Within GW (G0W0 from r2SCAN), Cl5SbSr4 (#71) is found to have a calculated E_gap of 2.9 eV.
Experiment gives CdS (F-43m) an electronic permittivity of 5.27 (zincblende) and a refractive index of 2.5 (hawleyite, at 589 nm). Within DFT-LDA, zinc-blende CdS (F-43m) (remark: doubtful) is found to have a mean electronic dielectric constant ε∞ of 6.616 and a direction-averaged n(0) of 2.572.
CoLaSi (#109) was studied in MACE-MPA-0 (machine-learned potential) (remark: without LO-TO splitting), where its top zone-centre optical mode equals 295 cm^-1.
Within MACE-MPA-0 (machine-learned potential), Ba3TiS4O (R3m) is found to have a formation energy from the elements of -2.1 eV atom⁻¹.
Ca3O4Zn (#139) was studied in r2SCAN meta-GGA, where its formation energy from the elements equals -2.7 eV atom⁻¹.
Experiment gives ZrO2 (P21/c) at ambient pressure a volume of 11.73 Å³/atom (298 K, diffraction). monoclinic zirconium dioxide (at 5 GPa) was studied in rigid-ion Morse (force field), where its mean atomic volume equals 11 Å3/atom.
Pt2ScZn (#123) was studied in MS-PBEl, where its density of states within about 0.2 eV of the Fermi energy equals 0.265 states/eV per atom and its ⟨vF⟩ equals 7.674 10⁵ m/s.
Within optPBE-vdW, CRu2YZn2 (#123) is found to have a formation energy from the elements of -0.3 eV atom⁻¹.
AlInPt2 (#63) (keeping the MgPt2In lattice) was studied in DFT (PBEsol), where its calculated E_gap equals 0.0 eV.
F6HfHg (#148) was studied in r2SCAN0, where its calculated smallest direct gap equals 7.660 eV.
Within PBEsol+DMFT, Al2CoCu (#123) (keeping the TiCuAl2 lattice) is found to have a largest local d moment surviving at long times in the paramagnet of 0.422 μB, a largest unscreened (instantaneous) d-shell local moment of 1.445 μB and a quasiparticle mass renormalization of 1.575.
Within GFN1-xTB (tight binding), zincblende GeSi (at 4.5 GPa) is found to have a mean atomic volume of 22 Å3/atom.
Within r2SCAN meta-GGA, AsBiPSbSc4 (#10) is found to have a formation energy from the elements of -1.2 eV atom⁻¹.
Within HSE06 hybrid DFT, SrCuZn2Sn (Imm2) is found to have a mean atomic volume of 22 Å3/atom.
chalcopyrite magnesium silicon phosphide was studied in DFT (PBEsol), where its stiffness matrix element C44 equals 50.01 GPa, its Voigt-Reuss-Hill Poisson ratio ν_VRH equals 0.315, its aggregate compressional wave velocity VP equals 7.184 km s⁻¹, its transverse elastic wave velocity in the polycrystal equals 3.736 km s⁻¹ and its Debye temperature ΘD from the average sound velocity equals 453.2 K.
Within HSE06 hybrid DFT, Ca2CoNiP4Pd2 (#21) is found to have a density of states within about 0.2 eV of the Fermi energy of 0.247 states/eV per atom, a spin polarisation in the vicinity of the Fermi level of 10.39 % and a maximum atom-resolved spin moment of 2.018 μB.
GeSiW2 (#10) was studied in optB88-vdW (remark: doubtful: it includes the strain energy of another functional's geometry), where its formation energy from the elements equals 0.4 eV atom⁻¹.
Hf2O8SiSn (#35) (keeping the Hf2SnTiO8 lattice) was studied in DFT (PBEsol) (remark: without LO-TO splitting), where its top zone-centre optical mode equals 735 cm^-1.
Cs2LiYI6 (Fm-3m) was studied in WC (remark: without LO-TO splitting), where its top zone-centre optical mode equals 241 cm^-1.
Within r2SCAN meta-GGA, Ag2AuIn (#139) is found to have a mean atomic volume of 18 Å3/atom.
Within r2SCAN meta-GGA, O6Pb3Sn (#148) (at 3 GPa) is found to have a calculated E_gap of 1.3 eV.
PbSi3 (#187) was studied in rMS-RPBEl, where its density of states within about 0.2 eV of the Fermi energy equals 0.166 states/eV per atom.
Within r2SCAN+D3(BJ), HfNb2Se8Ti (#12) is found to have a mean atomic volume of 23 Å3/atom.
Ge4AsP3 (I4mm) was studied in DFT (PBEsol) (remark: without LO-TO splitting), where its top zone-centre optical mode equals 321 cm^-1.
Within AM05, Mg3O4Sn (#115) is found to have a mean atomic volume of 14 Å3/atom.
Within DFT (PBEsol), IrTa (#63) is found to have a formation energy from the elements of -0.6 eV atom⁻¹.
Within HSE06 hybrid DFT, Ge2NbW2Zr (#99) is found to have a mean atomic volume of 17 Å3/atom.
ZrSSe (C2/m) was studied in optPBE-vdW, where its formation energy from the elements equals -1.6 eV atom⁻¹.
CaCuFTe (#129) (under biaxial strain of -1.5% in the (001) plane) was studied in SevenNet-0 (machine-learned potential) (remark: without LO-TO splitting), where its top zone-centre optical mode equals 273 cm^-1.
Within DFT (PBEsol), AuPd (#187) is found to have an incompressibility of 190 GPa.
Within optB88-vdW, Al2As2GaInSb2 (#8) is found to have a density of states within about 0.4 eV of the Fermi energy of 0.442 states/eV per atom.
Within r2SCAN meta-GGA, Al2Ti5 (#12) (at 6 GPa) (remark: without LO-TO splitting) is found to have a top zone-centre optical mode of 351 cm^-1.